- Ir-Zn-Zr-Al compound Ir6Zn3ZrAl2 [Immm]: GGA-PBEsol lowest zone-center optical phonon frequency (negative if imaginary) 82.84 cm-1
- CuC2NH2Br [P-1], +2.4% biaxial strain in the (010) plane: HSE06+D3(BJ) volume 13.5 Å³/atom [experiment: unstrained CuC2NH2Br (P-1): volume 13.89 Å³/atom (120 K, diffraction)]
- B3Al2P2Sb3 [R3m]: r²SCAN formation enthalpy -0.09 eV/atom
- MgCdZn2Te4 [Cm]: r²SCAN volume 31.4 Å³/atom
- LaCO [C2/m]: GGA-PBEsol volume 16.8 Å³/atom
- Mo-Co compound MoCo [Pmma]: r²SCAN density of states N(E) averaged over approximately EF ± 0.2 eV 0.864 states/eV per atom, average electron speed at the Fermi level 4.049 10⁵ m/s
- nickel silicide (NiSi) [Immm]: rev-vdW-DF2 volume 12.5 Å³/atom [experiment: NiSi (Pnma): volume 12.10 Å³/atom (diffraction)]
- W-Al compound WAl5 [P6322]: PET-MAD-S 1.6 (machine-learned potential) formation enthalpy -0.18 eV/atom
- Si3Ge2Sn [P3m1]: GGA-PBEsol volume 23.1 Å³/atom
- Rb2AgAuTe2 [P-6m2], on the lattice of K2AgAuTe2: r²SCAN density of states N(E) averaged over approximately EF ± 0.2 eV 0.029 states/eV per atom
- RbBrF2 [R-3m], under biaxial strain of -1.5% in the (0001) plane: vdW-DF-cx total energy per atom referenced to zero strain 0.818 meV atom⁻¹, average in-plane stress (tensile positive) -0.310 GPa
- Pd-Zn-Al compound Pd2ZnAl [P4/mmm]: HSE density of states N(E) averaged over approximately EF ± 0.2 eV 0.292 states/eV per atom, average electron speed at the Fermi level 9.312 10⁵ m/s, polycrystalline shear modulus in the Voigt-Reuss-Hill approximation 38.04 GPa, E_VRH 105.3 GPa, C11 171.5 GPa, C12 143.7 GPa
- Pd4GeSi [P4mm]: r²SCAN+rVV10 density of states N(E) averaged over approximately EF ± 0.2 eV 0.155 states/eV per atom
- Ga2CS [I-42d]: OFR2 hole effective mass (harmonic mean over directions) 0.326 m_0
- Ge5Si2C [Cmm2], under 16 GPa pressure: AM05 volume 16.6 Å³/atom
- In-Ga-Bi compound InGaBi2 [Pmm2]: GGA-PBEsol lowest zone-center optical phonon frequency (negative if imaginary) 13.81 cm-1
- scandium aluminum tantalum oxide (ScAlTa2O8) [Cmmm]: GGA-PBEsol (remark: doubtful) electron band mass 1.00 m_0
- ScTiPt4Al2 [P4/mmm], on the lattice of ScTiNi4Al2: r²SCAN average nearest-neighbor distance ⟨dNN⟩ 2.554 Å, average distance from the Pt site to its 14 nearest neighbors 2.738 Å
- rock-salt SrO, under biaxial strain of +1.2% in the (110) plane: GGA-PBEsol total energy per atom referenced to zero strain 2.652 meV atom⁻¹, average in-plane stress (tensile positive) 2.218 GPa
- indium gallium aluminum phosphide (InGaAlP3) [P3m1], biaxially strained by +1.5% in the (0001) plane, cell otherwise fixed: DD-RSH-CAM theoretical minimum vertical band gap 1.804 eV
- Mg3Zn4S5Se2 [R3m]: PET-OMAD-S (machine-learned potential) (remark: without LO-TO splitting) ω_max(Γ) 396 cm-1
- NbMoPd [P4/nmm], -2% biaxial strain in the (001) plane: HSE density of states N(E) averaged over approximately EF ± 0.2 eV 0.468 states/eV per atom, total energy per atom referenced to zero strain 13.79 meV atom⁻¹, average in-plane stress (tensile positive) -6.837 GPa
- Pt4AgCu5 [Pmmm]: r²SCAN density of states N(E) averaged over approximately EF ± 0.4 eV 0.748 states/eV per atom
- AuBiOS [Cmme]: GGA-PBEsol bulk modulus B 91 GPa
- Cu [Fm-3m], +0.5% biaxial strain in the (110) plane: r²SCAN density 9.180 g/cm³, average nearest-neighbor distance ⟨dNN⟩ 2.518 Å, minimum distance from Cu to its nearest neighbors 2.518 Å, longest Cu–neighbour distance in the first coordination sphere 2.541 Å, strain component in the direction normal to (110) -0.389 % [experiment: unstrained Cu (fcc, Fm-3m): density 8.9 g/cm³ (298 K)]
- scandium nitride (Sc3N2) [P-3m1], under biaxial strain of +1% in the (0001) plane: rSCAN density of states N(E) averaged over approximately EF ± 0.2 eV 0.323 states/eV per atom
- NaLiAg2Sr2S4 [Cm]: PET-OMat-S (machine-learned potential) vt (polycrystal) 2.532 km s⁻¹, Debye temperature derived from elastic moduli 296.4 K
- magnesium cadmium mercury selenide (MgCdHg3Se5) [R3m]: GGA-PBEsol (remark: without LO-TO splitting) ω_max(Γ) 281 cm-1
- Hf-Ru-Pd-Ga compound HfRuPdGa [I-4m2]: HSE density of states N(E) averaged over approximately EF ± 0.2 eV 0.208 states/eV per atom, average electron speed at the Fermi level 8.512 10⁵ m/s, polycrystalline shear modulus in the Voigt-Reuss-Hill approximation 77.80 GPa, E_VRH 205.8 GPa, C11 257.7 GPa, C12 158.0 GPa
- CsBrF6 [R-3m]: r²SCAN lowest zone-center optical phonon frequency (negative if imaginary) 41.12 cm-1, average ε∞ 2.270, direction-averaged n(0) 1.507, signed birefringence (nε − nω) 0.004
- PbGe2SSe2 [P-3m1]: PET-MAD-S 1.6 (machine-learned potential) bulk modulus B 57 GPa
- sodium gold iodide (Na3AuI2) [I4/mmm]: HSE formation enthalpy -0.99 eV/atom